DFT results

Within GGA-PBE, hexagonal AlGaIn₂O₆ in P6̄m2 (+0.5% biaxial strain parallel to (0001)) is found to have a cell length a of 3.346 angstrom, a c lattice constant of 12.07 angstrom, a calculated density of 5.995 g cm⁻³, a mean NN distance of 1.986 angstrom, a minimum first-shell coordination distance d_min of Al of 1.884 angstrom and a longest Al–X distance (X = first-shell neighbor) of 1.932 angstrom.

Within rev-vdW-DF2, trigonal PbAg₂AsI in P3m1 is found to have a cell length a of 4.465 angstrom, a c lattice constant of 8.029 angstrom, a calculated density of 7.484 g cm⁻³ and a mean NN distance of 2.755 angstrom.

Within GGA-PBEsol, rhombohedral Fe₂BiAlO₆ in R3 is found to have a cell length a of 5.198 angstrom, a c lattice constant of 13.86 angstrom, a calculated density of 6.815 g cm⁻³, a mean NN distance of 1.965 angstrom, a minimum first-shell coordination distance d_min of O of 1.910 angstrom and a longest O–X distance (X = first-shell neighbor) of 2.122 angstrom.

Within r2SCAN meta-GGA, trigonal Sn₅Li₁₃ in P3̄m1 (+1.6% [11̄00] uniaxial strain) is found to have a cell length a of 4.737 angstrom, a c lattice constant of 17.05 angstrom, a calculated density of 3.465 g cm⁻³, a mean NN distance of 2.801 angstrom, a minimum first-shell coordination distance d_min of Li of 2.765 angstrom and a longest Li–X distance (X = first-shell neighbor) of 3.443 angstrom. Experiment gives unstrained Sn5Li13 (P-3m1) a = 4.7, c = 17.12 Å (diffraction) and a density of 3.46 g/cm³.

Ge3Si in C2/m (+3% uniaxial strain along [001]) was studied in DFT-LDA, where its cell length a equals 12.97 angstrom, its cell length b equals 3.906 angstrom, its c lattice constant equals 7.010 angstrom, its calculated density equals 4.669 g cm⁻³, its mean NN distance equals 2.406 angstrom and its minimum first-shell coordination distance d_min of Si equals 2.377 angstrom.

Within GGA-PBEsol, Cd3Ga2O6 in R3m (-1.5% uniaxial strain along [11-20]) is found to have a cell length a of 3.351 angstrom, a c lattice constant of 45.47 angstrom, a calculated density of 6.544 g cm⁻³, a mean NN distance of 2.057 angstrom, a minimum first-shell coordination distance d_min of O of 1.918 angstrom and a longest O–X distance (X = first-shell neighbor) of 2.207 angstrom.

Within GGA-PBEsol, tetragonal InSc₂YN₄ in P4mm (-2.25% biaxial strain parallel to (001)) is found to have a cell length a of 3.191 angstrom, a c lattice constant of 9.507 angstrom, a calculated density of 5.997 g cm⁻³, a mean NN distance of 2.204 angstrom, a minimum first-shell coordination distance d_min of Y of 2.272 angstrom and a longest Y–X distance (X = first-shell neighbor) of 2.510 angstrom.

Cd2Os2O7 in Fd-3m (-2% uniaxial strain along [111]) was studied in GGA-PBEsol, where its cell length a equals 10.16 angstrom, its calculated density equals 9.092 g cm⁻³, its mean NN distance equals 1.996 angstrom, its minimum first-shell coordination distance d_min of Cd equals 2.177 angstrom, its longest Cd–X distance (X = first-shell neighbor) equals 2.207 angstrom and its mean ε_trans equals 0.577 %. Measurements on unstrained Cd2Os2O7 (pyrochlore, Fd-3m) find a = 10.16 Å.

monoclinic TiGeSiO₆ in P2 was studied in r2SCAN meta-GGA, where its cell length a equals 5.276 angstrom, its cell length b equals 5.931 angstrom, its c lattice constant equals 5.423 angstrom, its calculated density equals 2.713 g cm⁻³, its mean NN distance equals 1.676 angstrom and its angle β between the conventional lattice vectors a and c equals 118.1 °.

Within GGA-PBE, tetragonal Cd₂SnTe₃ in I4/mmm is found to have a cell length a of 4.384 angstrom, a c lattice constant of 18.54 angstrom, a calculated density of 6.769 g cm⁻³ and a mean NN distance of 3.063 angstrom.

Within GGA-PBE, cubic BiNa₃Se₃ in P2₁3 (external pressure of 1 GPa) is found to have a cell length a of 8.900 angstrom, a calculated density of 4.852 g cm⁻³, a mean NN distance of 2.854 angstrom, a minimum first-shell coordination distance d_min of Se of 2.742 angstrom, a longest Se–X distance (X = first-shell neighbor) of 2.742 angstrom and a relative volume change of -4.593 %.

Within GGA-PBEsol, a two-dimensional crystal of Fe₂STe (uniaxial strain of +2.4% in the sheet plane, transverse to the shortest primitive vector) (remark: doubtful) is found to have a cell length a of 3.642 angstrom, a cell length b of 7.312 angstrom, a mean NN distance of 2.202 angstrom, a distance between the outermost atomic planes of 3.229 angstrom, a minimum first-shell coordination distance d_min of S of 2.117 angstrom and a longest S–X distance (X = first-shell neighbor) of 2.153 angstrom.